At the r2SCANh level, triclinic C12H10Cl2HgN2O4 in P-1 ((001) plane strained biaxially by -1.5%) shows a computed smallest direct gap of 3.487 eV.

According to DD-r2SCANH, trigonal LiTlTiF6 in P312 (+3% equibiaxial strain in (0001), other strain components zero) has a computed smallest direct gap of 7.769 eV.

At the DFT-HSE06 level, tetragonal CaTiPb2O6 in P4mm (+1.5% equibiaxial strain in (001), other strain components zero) shows a computed smallest direct gap of 2.855 eV.

At the revM06 level, tetragonal Sc2SnTe in I-42d shows a computed smallest direct gap of 2.168 eV.

At the MS2 level, monoclinic NaSnF2Br in P21/m shows a computed smallest direct gap of 3.443 eV.

According to DFT-r2SCAN, trigonal CsInBiH in P3m1 ((0001) plane strained biaxially by -1%) (remark: doubtful) has a computed smallest direct gap of 0.271 eV.

At the SCAN0 level, CaHfSiO5 in C2/c shows a computed smallest direct gap of 7.791 eV.

According to TASK, trigonal ordered Cd0.375Hg0.25Zn0.375S in P3m1 has a computed smallest direct gap of 1.810 eV.

At the DFT-HSE06 level, rhombohedral CsRhSe2 in R-3m shows a computed smallest direct gap of 1.781 eV.

At the B1WC level, triclinic C8H12S4 in P-1 (at p = 4.5 GPa) shows a computed smallest direct gap of 2.585 eV.

According to rev-vdW-DF2, monoclinic ordered P2Te1.5S1.5 in Cm has a computed smallest direct gap of 0.624 eV.

At the DFT-HSE06 level, hexagonal silica in P6322 shows a computed smallest direct gap of 7.351 eV. Measurements on SiO2 (P42/mnm) find an optical gap of 8.75 eV (single crystal, 290 K, optical absorption threshold).

According to DFT-r2SCAN, thortveitite-type zinc pyrovanadate ((001) plane strained biaxially by -3%) has a computed smallest direct gap of 2.365 eV.

According to r2SCAN0, chalcopyrite copper indium telluride has a computed smallest direct gap of 1.844 eV. When CuInTe2 (I-42d) is measured, the band gap is 0.95 eV.

According to DFT-HSE06, cubic bismuth stannate (-1% [110] uniaxial strain) has a computed smallest direct gap of 4.213 eV and a median energy of the optical transitions of 7.459 eV.

According to GLLB-SC, thortveitite (scandium disilicate) (at p = 2.5 GPa) has a computed smallest direct gap of 8.134 eV.

According to B3PW91, LaCdPS in R-3m (on the lattice of LaZnPS) has a computed smallest direct gap of 2.363 eV.

According to DFT-HSE06, ZnS in P63/mmc has a computed smallest direct gap of 2.422 eV. Experiment gives ZnS (sphalerite, F-43m) a band gap of 3.7 eV (0 K).

According to DFT-HSE06, hexagonal calcium fluoride in P63/mmc has a computed smallest direct gap of 8.176 eV. When CaF2 (Fm-3m) is measured, the smallest direct gap is 12.1 eV (far-UV reflectance).

According to DFT-PBEsol, Ga2Se3 in P61 (-0.5% biaxial strain in the (10-10) plane) has a computed smallest direct gap of 0.887 eV. When unstrained Ga2Se3 (α, sphalerite, F-43m) is measured, the smallest direct gap is 2.1 eV.

At the DFT-r2SCAN level, monoclinic lead sulfite in P21/m (strained +1.2% in shear between [010] and [100]) shows a computed smallest direct gap of 3.781 eV.

According to r2SCAN+D3(BJ), triclinic Bi2SbAsS6Se2 in P1 (constrained to the In2SbAsS6Se2 lattice) has a computed smallest direct gap of 1.991 eV.

At the B3LYP level, triclinic C7H5Br2NO2 in P-1 (at p = 1.5 GPa) shows a computed smallest direct gap of 4.161 eV.

According to DFT (LDA), monoclinic MgHfSi2O7 in C2 has a computed smallest direct gap of 4.843 eV.

According to DFT-HSE06, rhombohedral Cd5Zn2Se2Te5 in R3m (+0.8% [0001] uniaxial strain) has a computed smallest direct gap of 1.028 eV.

At the DFT-HSE06 level, tetragonal LuInH4F2 in I4/mmm shows a computed smallest direct gap of 4.317 eV.

At the DD-RSH-CAM+SOC level, trigonal ScAgTe2 in P3m1 shows a computed smallest direct gap of 1.673 eV.

At the DFT-HSE06 level, triclinic Sc4Ta2O11 in P-1 shows a computed smallest direct gap of 5.281 eV.

According to DFT (LDA), a sheet of TiSn2Se6 (+4% biaxial strain in its plane) (remark: doubtful: the gap is so narrow that the bands may be crossed or inverted) has a computed smallest direct gap of 0.376 eV.

According to HSE06@PBE, orthorhombic ordered K0.5Na0.5TaO3 in Amm2 ((001) plane strained biaxially by +1.5%) has a computed smallest direct gap of 4.138 eV.

At the DFT-HSE06 level, monoclinic KTlO in C2/m (-0.8% [100] uniaxial strain) shows a computed smallest direct gap of 2.583 eV.

According to evGW0@r2SCAN, orthorhombic Ag2ZnGeS2Se2 in Fmm2 (constrained to the Ag2CdGeS2Se2 lattice) has a computed smallest direct gap of 0.875 eV.